DFT results

Experiment gives YAlO3 (P63/mmc) a volume of 12.34 Å³/atom (diffraction). Within SevenNet-0 (machine-learned potential), YAlO3 (R-3c) is found to have an average volume per atom of 10.4 Å³/atom. Within PBEsol, ZrSiC$_{2}$ (R3m) is found to have an average volume per atom of 13.2 Å³/atom. Within PBE, CoPd (R-3m) is found to have an average volume per atom of 13.4 Å³/atom. In experiments on LaAlO3 (Pm-3m), the volume is 11.11 Å³/atom (diffraction). cubic LAO (Pm-3m) was studied in r2SCAN, where its average volume per atom equals 10.9 Å³/atom. When Th2Zn (I4/mcm) is measured, the volume is 27.33 Å³/atom (diffraction). Th$_{2}$Zn (I4/mcm) was studied in PBEsol, where its average volume per atom equals 25.7 Å³/atom. MnCo$_{2}$ (P-3m1) was studied in LDA, where its average volume per atom equals 9.8 Å³/atom. BiSb$_{3}$SeTe$_{5}$ (Cm) was studied in PBE+D3(BJ), where its average volume per atom equals 31.0 Å³/atom. In the lab, Cu (Fm-3m) shows a volume of 11.60 Å³/atom (diffraction). copper was studied in PET-OMAD-S (machine-learned potential), where its average volume per atom equals 11.3 Å³/atom. Experiment gives Li2CO3 (C2/c) a volume of 9.74 Å³/atom (diffraction). zabuyelite (lithium carbonate) was studied in PBE, where its average volume per atom equals 10.1 Å³/atom. Mg6SbPAs2 (Fmm2) was studied in PET-OMat-S (machine-learned potential), where its average volume per atom equals 24.9 Å³/atom. SnSi$_{3}$ (P-4m2) was studied in GFN1-xTB (tight binding), where its average volume per atom equals 17.7 Å³/atom. ZnCd$_{2}$S$_{3}$ (Cmc2$_{1}$) was studied in PET-OMat-S (machine-learned potential), where its average volume per atom equals 24.0 Å³/atom. Within PET-OMat-S (machine-learned potential), Ga$_{3}$AlB$_{2}$AsSb$_{5}$ (Cm) is found to have an average volume per atom of 24.9 Å³/atom. Pb$_{4}$Se$_{3}$S (Pm-3m) was studied in rVV10+SOC, where its average volume per atom equals 29.5 Å³/atom. In experiments on Cs2SiF6 (Fm-3m), the volume is 19.52 Å³/atom (diffraction). cesium fluorosilicate (Fm-3m) was studied in PBEsol, where its average volume per atom equals 19.2 Å³/atom. Al$_{2}$GaB$_{3}$P$_{6}$ (Cm) was studied in PBE, where its average volume per atom equals 16.2 Å³/atom.